Computed values

DFT (PBE) run on tetragonal strontium lead tin oxide (SrPbSn2O6) (space group P4/mmm) finished: electron effective mass = 0.24 electron masses
r2SCAN+rVV10 run on orthorhombic intermetallic WAg (space group Cmme) finished: density of states at the Fermi level = 0.435 states/eV per atom, mean Fermi velocity = 6.153 10⁵ m/s
PBE+SOC run on tungsten vanadium sulfide (WVS4), 2D sheet, +1.6% in-plane biaxial strain finished: density of states within about 0.2 eV of the Fermi level = 0.478 states/eV per atom
DFT (PBE) run on Tl2ClBr (space group P4/mmm) finished: hole mass (harmonic mean over directions) = 0.356 m_e
PBE+D3(BJ) run on rhombohedral Mg2AsCl (space group R3m) finished: elastic constant C44 = 11.55 GPa, Poisson's ratio (Hill average) = 0.357, longitudinal speed of sound in a polycrystal = 3.909 km/s, transverse speed of sound in a polycrystal = 1.841 km/s, elastic Debye temperature = 208.1 K
DFT (PBEsol) run on cubic sodium molybdenum oxide (Na2MoO4) (space group Fd-3m) (remark: doubtful) finished: electron effective mass = 4.46 electron masses
DFT (PBE) run on hexagonal molybdenum rhenium selenide (MoReSe4) (space group P-6m2) finished: density of states within about 0.2 eV of the Fermi level = 0.556 states/eV per atom
DFT (PBE) run on Ag3AsS3 (space group R3c), -2.4% biaxial strain in the (0001) plane finished: hole mass (harmonic mean over directions) = 0.647 m_e, energy relative to the unstrained cell = 2.477 meV/atom, mean in-plane stress, positive in tension = -0.754 GPa
PET-MAD-S 1.6 (machine-learned potential) run on rhombohedral gallium aluminum arsenide (Ga5AlAs6) (space group R3), +3.6% (0001) biaxial strain, out-of-plane dimension fixed finished: energy relative to the unstrained cell = 28.19 meV/atom, mean in-plane stress, positive in tension = 5.118 GPa
DFT (PBEsol) run on rhombohedral manganese gallium lead oxide (MnGa2PbO6) (space group R-3), 3 GPa finished: largest spin moment on one atom = 2.690 μB
PW91 run on rhombohedral indium gallium oxide (In3GaO6) (space group R3) finished: calculated smallest direct gap = 1.700 eV
DFT (PBE) run on BaCuCoAs2 (space group I-4m2), -1% biaxial strain in the (001) plane finished: magnetic moment = 0.17 μB per atom
DFT (PBEsol) run on AlSnTe2 (space group P4/mmm) finished: density of states within about 0.2 eV of the Fermi level = 0.420 states/eV per atom, mean Fermi velocity = 6.016 10⁵ m/s
DFT (PBEsol) run on monoclinic GeSi2N4 (space group P2_1/m), 10 GPa finished: calculated smallest direct gap = 4.165 eV
DFT (LDA) run on hexagonal GeSb2Te4 (space group R-3m) finished: volume = 29.3 Å³ per atom
MACE-MPA-0 (machine-learned potential) run on CuZn2O3 (space group P3m1) finished: elastic constant C44 = 22.40 GPa, Poisson's ratio (Hill average) = 0.392, longitudinal speed of sound in a polycrystal = 5.428 km/s, transverse speed of sound in a polycrystal = 2.287 km/s, elastic Debye temperature = 334.0 K
WC run on L10 ZnPd (space group P4/mmm) finished: volume = 13.7 Å³ per atom; vs experimental value: volume = 14.06 Å³/atom (diffraction)
DFT (PBEsol) run on Cd2MnO4 (space group Fmmm), on the lattice of Pb2MnO4 finished: mean distance to the nearest neighbour = 2.087 Å, mean distance from the Cd site to its 9 nearest neighbours = 2.657 Å
SevenNet-0 (machine-learned potential) run on ZrHfSi4 (space group C2/m) finished: lowest optical phonon at the zone centre (negative if imaginary) = 84.43 cm⁻¹
DFT (PBE) run on tetragonal scandium gallium aluminum nitride (ScGaAl2N4) (space group P-42m), (001)-plane biaxial strain: -1.6% finished: energy relative to the unstrained cell = 4.156 meV/atom, mean in-plane stress, positive in tension = -3.434 GPa
DFT (PBEsol) run on orthorhombic Mg2Pb3S4Se (space group Imm2), (001)-plane biaxial strain: +1% finished: volume = 23.5 Å³ per atom
MACE-MPA-0 (machine-learned potential) run on orthorhombic Sc2NbVAl4Sb4 (space group C222), (010)-plane biaxial strain: -0.8% finished: volume = 19.5 Å³ per atom
DFT (PBE) run on orthorhombic hafnium cobalt nickel silicide (HfCoNiSi2) (space group Cmme) finished: density of states within about 0.4 eV of the Fermi level = 0.576 states/eV per atom
MACE-MPA-0 (machine-learned potential) run on hexagonal intermetallic Na2MgCd (space group P6_3/mmc), uniaxial ε_[1-100] = +4.5%, ε⊥ = 0 finished: energy relative to the unstrained cell = 5.603 meV/atom, uniaxial stress, positive in tension = 1.294 GPa